First-principles data

According to DFT-PBEsol, cubic CuSe [F-43m] has a volume of 19.8 Å³/atom. Experiment gives CuSe (P63/mmc) a volume of 19.31 Å³/atom (diffraction).